{"compound": "ScPdAu", "space_group": "#107", "method": "PET-MAD-S 1.6 (machine-learned potential)", "mean atomic volume [A^3/atom]": 18}
{"compound": "Ni2GaAl", "space_group": "#123", "method": "MACE-MPA-0 (machine-learned potential)", "mean atomic volume [A^3/atom]": 12}
{"compound": "Rh4As4SO3", "space_group": "#8", "method": "DFT (r2SCAN)", "remark": "without LO-TO splitting", "highest phonon wavenumber at q = 0 (without LO–TO splitting) [cm^-1]": 593}
{"compound": "W2Al", "space_group": "#139", "system": "keeping the V2Al lattice", "method": "HSEsol+SOC", "lowest zone-center optical phonon frequency (negative if imaginary) [cm^-1]": 177.4}
{"compound": "Na2BeGeSe3S", "space_group": "#1", "system": "+0.75% isotropic strain within the (001) plane", "method": "DFT (PBEsol)", "low-frequency dielectric constant": 11}
{"compound": "Al4TiSnO10", "space_group": "#38", "method": "PBE0-1/3", "mean atomic volume [A^3/atom]": 10}
{"compound": "rock-salt InP", "space_group": "Fm-3m", "system": "+1% biaxial strain in the (110) plane", "method": "DFT (LDA)", "mean atomic volume [A^3/atom]": 20, "experimental value": "unstrained InP (F-43m): volume 25.03 Å³/atom (diffraction)"}
{"compound": "LiTiPtGa", "space_group": "#216", "method": "PBE0", "calculated band-gap energy [eV]": 2.4}
{"compound": "Al2BP2As", "space_group": "#156", "system": "(0001) biaxial strain, ε_∥ = +1%, ε_⊥ = 0", "method": "DFT (PBEsol)", "strain energy [meV/atom]": 2.398, "average in-plane stress (σ_xx + σ_yy)/2 (tensile > 0) [GPa]": 2.101}
{"compound": "Zr3Pd4Sb4", "space_group": "#121", "method": "DFT (PBEsol)", "electron effective mass [m_e]": 0.50}
{"compound": "Zr3TiSi4", "space_group": "#6", "method": "DFT (LDA)", "mean atomic volume [A^3/atom]": 16}
{"compound": "NbSnS4", "space_group": "#10", "method": "HSE06+D3(BJ)", "calculated band-gap energy [eV]": 0.0}